Simulation summary

rev-vdW-DF2 run on B1 gallium antimonide finished: density of states within about 0.2 eV of the Fermi level = 0.590 states/eV per atom, mean Fermi velocity = 11.39 10⁵ m/s, energy relative to the P4/nmm structure = -92.04 meV/atom
PBE run on Er2RuNi3 (space group P63/mmc) finished: energy of formation = -0.42 eV/atom
PET-MAD-S 1.6 (machine-learned potential) run on TaNbSi2 (space group #166) (remark: without LO-TO splitting) finished: top optical phonon = 394 cm-1
PBE run on Sn3Si5 (space group #15), -1.2% uniaxial strain along [100] finished: hole mass (harmonic mean over directions) = 0.132 m_e, energy relative to the unstrained cell = 1.274 meV/atom, uniaxial stress, positive in tension = -1.317 GPa
PBEsol run on TiW6 (space group #69), +2.4% biaxial strain in the (001) plane finished: longest distance from W to its first shell of neighbours = 2.801 Å, strain normal to the (001) plane = -2.026 %
r2SCAN run on full-Heusler MnCo2Si finished: density of states within about 0.2 eV of the Fermi level = 0.275 states/eV per atom, mean Fermi velocity = 5.769 10⁵ m/s, spin polarisation near the Fermi level = 99.74 %, largest spin moment on one atom = 3.052 μB; vs measured: ordered moment 3.6 μB (L21, for Mn)
MACE-MPA-0 (machine-learned potential) run on SrLiSn (space group #194), +1% biaxial strain in the (0001) plane finished: energy relative to the unstrained cell = 1.327 meV/atom, mean in-plane stress, positive in tension = 0.724 GPa
SevenNet-l3i5 (machine-learned potential) run on Mg2ZrTiO6 (space group P4/mmm) (remark: without LO-TO splitting) finished: top optical phonon = 886 cm-1
HSE06 run on molybdenum(VI) oxide (MoO3), free-standing 2D crystal finished: computed smallest direct gap = 3.869 eV
r2SCAN run on Sr2PbZrO6 (space group #225), at 5 GPa (remark: doubtful) finished: hole mass (harmonic mean over directions) = 0.670 m_e
PBE run on C15 ZrZn2 (space group #227) (remark: without LO-TO splitting) finished: top optical phonon = 264 cm-1
PBEsol run on InGa2N2Sb (space group #44), +2% biaxial strain in the (001) plane, other dimensions held (remark: doubtful) finished: energy relative to the unstrained cell = 7.908 meV/atom
r2SCAN run on HfSnS4, free-standing 2D crystal finished: ionization energy = 6.81 eV
PBEsol run on InGaAlAs3 (space group #156) finished: volume = 24.5 Å³/atom
PBEsol run on ζ-niobium(V) oxide, -1% uniaxial strain along [100] finished: lattice constant a = 12.66 Å, lattice constant b = 4.903 Å, lattice constant c = 5.564 Å, density = 5.275 g/cm³, mean distance to the nearest neighbour = 1.860 Å, shortest distance from O to its first shell of neighbours = 1.804 Å; vs measured: Nb2O5 (C2/c): a = 12.73 Å (crystal structure determination, on the paper's own axes); unstrained Nb2O5 (B, C2/c): density 5.29 g/cm³ (X-ray)
r2SCAN run on GeTiO4 (space group #186) finished: density = 2.265 g/cm³, mean distance to the nearest neighbour = 1.743 Å, lattice constant a = 5.764 Å, lattice constant c = 9.400 Å, mean distance from the Ti site to its 4 nearest neighbours = 1.796 Å
PBE+D3(BJ) run on 1T-titanium ditelluride (space group #164) (remark: without LO-TO splitting) finished: top optical phonon = 283 cm-1
r2SCAN run on Sn2Ge3 (space group Cm) finished: density of states within about 0.2 eV of the Fermi level = 0.021 states/eV per atom
PBE run on RhCu3 (space group R-3m), on the lattice of NiCu3 finished: mean distance to the nearest neighbour = 2.498 Å, mean distance from the Rh site to its 12 nearest neighbours = 2.568 Å
PET-MAD-S 1.6 (machine-learned potential) run on titanium arsenide (TiAs) (space group #194), -0.5% uniaxial strain along [1-100] finished: volume = 17.3 Å³/atom
SCAN run on HfWTi2O8 (space group #47) (remark: doubtful) finished: density of states within about 0.4 eV of the Fermi level = 0.338 states/eV per atom, spin polarisation near the Fermi level = 54.41 %
PBE run on Pb2AlBiO6 (space group #123) finished: computed band gap = 0.00 eV
LDA run on Y2Mg3Cd5 (space group Amm2) finished: density of states within about 0.2 eV of the Fermi level = 0.554 states/eV per atom
MACE-MPA-0 (machine-learned potential) run on SrHfNi4Si4 (space group #12), +1.5% biaxial strain in the (010) plane finished: energy relative to the unstrained cell = 4.417 meV/atom, mean in-plane stress, positive in tension = 3.077 GPa